GaAlO3 (R32), neutral Al vacancy, 40-atom cell
functional: r²SCAN+D4
calculated widest gap near the Fermi level: 4.154 eV
calculated gap between filled and empty levels: 0.160 eV
measured: GaAlO3 (alloy, R-3c): band gap 6.45 eV (film, XPS energy-loss onset)

zircon-type HfSiO4, Bi incorporated on the Hf sublattice (Bi_Hf), 1 in 6
functional: DFT (LDA)
calculated widest gap near the Fermi level: 3.145 eV
calculated gap between filled and empty levels: 0.000 eV
measured: undoped HfSiO4 (amorphous): band gap 6.0 eV